Simulation summary

compound	symmetry	system	observed	functional	remark	result
ordered W0.75Mo0.25S2	P-6m2	-	W0.75Mo0.25S2 (alloy, P63/mmc): optical gap = 1.9 eV (1 layer, reflectance contrast at room temperature)	rev-vdW-DF2	-	calculated widest gap near the Fermi level 0.883 eV; calculated gap between filled and empty levels 0.883 eV
ordered In0.5Al1.5O3	R3	oxygen-site nitrogen (4-fold site), 16.7% N	-	DFT-LDA	-	calculated widest gap near the Fermi level 2.291 eV; calculated gap between filled and empty levels 0.040 eV
alpha-quartz SiO2	P3121	oxygen-site nitrogen, 1 in 18	undoped SiO2 (hexagonal, P3121): band gap = 8.9 eV (direct)	HSE06@PBE	-	calculated widest gap near the Fermi level 3.546 eV; calculated gap between filled and empty levels 2.821 eV; net spin moment of the cell 1 μB; largest spin moment on one atom 0.284 μB
Al3B5N8	Cm	nitrogen-site oxygen (site 4 of 6), 1 in 16	-	optB86b-vdW	-	calculated widest gap near the Fermi level 2.127 eV; calculated gap between filled and empty levels 0.000 eV
ordered InP0.8As0.2	R3m	-	-	LAK	-	calculated widest gap near the Fermi level 0.930 eV; calculated gap between filled and empty levels 0.930 eV
gamma-Y2Si2O7	P21/c	yttrium-site zirconium, 25% Zr	-	r2SCAN meta-GGA	-	calculated widest gap near the Fermi level 4.564 eV; calculated gap between filled and empty levels 0.623 eV
ReNCl4	I4	nitrogen-site oxygen, 1 in 4	-	HSE06 hybrid DFT	doubtful	calculated widest gap near the Fermi level 1.036 eV
Si5GeN8	Pm	-	-	rSCAN	-	calculated widest gap near the Fermi level 4.711 eV; calculated gap between filled and empty levels 4.711 eV
Mg2GeHfO6	R3	hafnium-site aluminum, 1 in 4	-	GGA-PBEsol	-	calculated widest gap near the Fermi level 3.958 eV; calculated gap between filled and empty levels 0.000 eV
PbBr2	P63mc	neutral Br-on-Pb antisite, 24-atom cell	undoped PbBr2 (Pnma): band gap = 4.1 eV (8 K, two-photon excitation spectroscopy)	DFT-LDA	-	calculated widest gap near the Fermi level 1.717 eV; calculated gap between filled and empty levels 0.115 eV
CuPt-ordered Ga2PAs	R3m	-	Ga2PAs (alloy, F-43m): band gap = 2.0 eV (300 K)	SCAN	-	calculated widest gap near the Fermi level 1.406 eV; calculated gap between filled and empty levels 1.406 eV
GaAlNP	R3m	-	-	HSE06 hybrid DFT	-	calculated widest gap near the Fermi level 0.236 eV; calculated gap between filled and empty levels 0.236 eV
Ga3AlS6	R3	-	-	r2SCAN meta-GGA	-	calculated widest gap near the Fermi level 1.612 eV; calculated gap between filled and empty levels 1.612 eV
ordered Ga0.25Al0.75N	P-43m	-	Ga0.25Al0.75N (alloy, wurtzite, P63mc): band gap = 5.25 eV (film, 300 K, deep-UV photoluminescence)	revTPSS	-	calculated widest gap near the Fermi level 3.317 eV; calculated gap between filled and empty levels 3.317 eV
MoWO6	P4mm	-	-	GGA-PBE	-	calculated widest gap near the Fermi level 0.234 eV; calculated gap between filled and empty levels 0.234 eV
WO3	P-421m	-	WO3 (P21/c): band gap = 2.7 eV	HSE06 hybrid DFT	-	calculated widest gap near the Fermi level 2.508 eV; calculated gap between filled and empty levels 2.508 eV
H6AlO4Cl	C2/c	chlorine-site sulfur, 1 in 4	-	GGA-PBEsol	-	calculated widest gap near the Fermi level 3.886 eV; calculated gap between filled and empty levels 0.522 eV
ordered Mg0.5Zn0.5O	R-3m	-	Mg0.5Zn0.5O (alloy): band gap = 4.5 eV (film, metastable solid solution)	r²SCAN0	-	calculated widest gap near the Fermi level 5.670 eV; calculated gap between filled and empty levels 5.670 eV
Al2AsSb	P-4m2	P substituting for As, 1 in 8	-	GGA-PBEsol	-	calculated widest gap near the Fermi level 0.610 eV; calculated gap between filled and empty levels 0.610 eV
ordered Hf0.25Ti0.75O2	P-4m2	-	-	r2SCAN meta-GGA	-	calculated widest gap near the Fermi level 2.484 eV; calculated gap between filled and empty levels 2.484 eV
TiSiO4	F-43m	neutral vacant titanium site, 24-atom cell	-	PBE0	doubtful	calculated widest gap near the Fermi level 3.875 eV
Zr2S3Se	P3m1	neutral S vacancy (site 3 of 3), 54-atom cell	-	HSE03	-	calculated widest gap near the Fermi level 1.201 eV; calculated gap between filled and empty levels 0.028 eV
ordered LiI0.875Br0.125	Fmmm	close pair	-	HSE06@PBE	-	calculated widest gap near the Fermi level 5.153 eV; calculated gap between filled and empty levels 5.153 eV
ordered ZnS0.25Se0.25Te0.5	P3m1	-	-	r2SCAN meta-GGA	-	calculated widest gap near the Fermi level 0.957 eV; calculated gap between filled and empty levels 0.957 eV
CdTe	P3m1	neutral vacant tellurium site, 36-atom cell	undoped CdTe (F-43m): band gap = 1.45 eV (298 K)	HSE06@PBE	-	calculated widest gap near the Fermi level 1.700 eV; calculated gap between filled and empty levels 1.700 eV
2H-CuAlO2	P63/mmc	neutral vacant aluminum site, under -2.4% of biaxial strain in the (0001) plane, 32-atom cell	-	GGA-PBE	-	calculated widest gap near the Fermi level 1.564 eV; calculated gap between filled and empty levels 0.000 eV
Li2NbAsO6	R3	-	-	HSE06@PBE	-	calculated widest gap near the Fermi level 4.815 eV; calculated gap between filled and empty levels 4.815 eV
Ge3Si3N8	Cc	neutral N vacancy (site 4 of 8), 28-atom cell	-	PBE0@PBE	-	calculated widest gap near the Fermi level 1.787 eV; calculated gap between filled and empty levels 1.698 eV; net spin moment of the cell 1 μB; largest spin moment on one atom 0.129 μB
Pb2ZnO3	P4mm	lead-site thallium (site 1 of 4), 25% Tl	-	rev-vdW-DF2	doubtful	calculated widest gap near the Fermi level 1.473 eV
α-CaF2	-	neutral fluorine self-interstitial, 24-atom cell	undoped CaF2 (Fm-3m): band gap = 11.92 eV	r²SCAN+D4	-	calculated widest gap near the Fermi level 7.931 eV; calculated gap between filled and empty levels 0.000 eV
galena (PbS)	Fm-3m	neutral vacant lead site, 32-atom cell	undoped PbS (Fm-3m): band gap = 0.4 eV (bulk)	GGA-PBE	-	calculated widest gap near the Fermi level 0.418 eV; calculated gap between filled and empty levels 0.000 eV
K2PtF6	P-3m1	Cs substituting for K, 1 in 12	-	HSE03	-	calculated widest gap near the Fermi level 4.376 eV; calculated gap between filled and empty levels 4.376 eV